1. V3SnC2 in P6_3/mmc, no. 194, at the lattice parameters of V3AlC2: PBEsol calculated band gap Eg 0.00 eV
2. tricarbon disulfide in Cmce, no. 64, external pressure of 2 GPa: r²SCANh calculated band gap Eg 2.24 eV
3. Ta2NbWS6 in R3, no. 146: r2SCAN calculated band gap Eg 0.00 eV
4. BaPt4Cd in F-43m, no. 216, +2% equibiaxial strain in (001): LDA calculated band gap Eg 0.00 eV
5. Y2In2Se5S in Cm, no. 8, ε = -4.5% along [001], all other strain components zero: vdW-DF-cx calculated band gap Eg 0.42 eV
6. HRhS2 in Pmn2_1, no. 31, +2% equibiaxial strain in (010): DD-RSH-CAM (remark: doubtful: the k-points may have missed a band edge, or a crossing of bands) calculated band gap Eg 1.51 eV
7. CaLaTi4Ir6 in I4/mmm: LAK calculated band gap Eg 0.00 eV
8. InAlMo2O8 in P-3m1, -0.5% biaxial strain in the (0001) plane: HSE06 calculated band gap Eg 4.10 eV
9. In4N2PAs in I-4, no. 82, (001)-plane biaxial strain: +3%, cell clamped out of plane: LDA calculated band gap Eg 0.00 eV
10. HfCoZn in Cmcm, no. 63, -0.75% [100] uniaxial strain: PBEsol+DMFT calculated band gap Eg 0.00 eV
11. Zn6Se5O in Pm, no. 6: r2SCAN calculated band gap Eg 0.60 eV
12. Ca6SnO8 in Fm-3m: TPSSh calculated band gap Eg 4.46 eV
13. Nb2V3Zn in Amm2, no. 38: OFR2 calculated band gap Eg 0.00 eV
14. CdBe4S2Se3 in Imm2: CAM-B3LYP calculated band gap Eg 6.04 eV
15. SrLu2S2H4 in I4/mmm, no. 139, +0.5% [100] uniaxial strain: r²SCAN0 calculated band gap Eg 2.10 eV
16. Ta3Ru in P4/mmm, no. 123: HSE12s+SOC calculated band gap Eg 0.00 eV
17. Si4CGe3 in P-4m2: HSE12 (remark: doubtful) calculated band gap Eg 0.22 eV
18. Ba2SrSeO6 in Fm-3m: MN12-SX calculated band gap Eg 4.93 eV
19. trisilver phosphate in P-3m1, no. 164: HSE06+D3(BJ) calculated band gap Eg 1.40 eV
20. Mo5PtAl2 in P-4m2, on the lattice of Mo5CuAl2: HISS calculated band gap Eg 0.00 eV
21. Nowotny–Juza lithium zinc nitride, -1% [111] uniaxial strain: HSE06@PBE calculated band gap Eg 1.94 eV; vs experimental value: unstrained LiZnN (F-43m): band gap 1.91 eV (at an unstated temperature)
22. Ag2HgGeTe4 in I-42m, no. 121, at the lattice parameters of Ag2HgSnTe4: r²SCAN+SOC calculated band gap Eg 0.00 eV
23. CsCP in R3m, no. 160: HISS+SOC calculated band gap Eg 4.82 eV
24. KNa2CuO2 in I4mm: r²SCANh calculated band gap Eg 2.91 eV
25. ScInGaAl in Pmmm, no. 47: MS-PBEl calculated band gap Eg 0.00 eV
26. ordered Al2Se1.5S1.5 in Cm, no. 8, -0.5% [001] uniaxial strain: optB86b-vdW calculated band gap Eg 1.52 eV
27. Sr4PBiO in I4mm, no. 107: PBEsol+D3 calculated band gap Eg 1.07 eV
28. KMg2Cd2Bi3 in R-3m: PBEsol calculated band gap Eg 0.00 eV
29. In2AlGaN3Sb in Pm: HISS calculated band gap Eg 0.00 eV
30. Ge2Sn7C in R3m, no. 160: HSE06 calculated band gap Eg 0.00 eV
31. Cu2Sn in P4/nmm: HSE06 calculated band gap Eg 0.00 eV
32. La2Pd2GaAs in P-6m2, no. 187: r2SCAN calculated band gap Eg 0.00 eV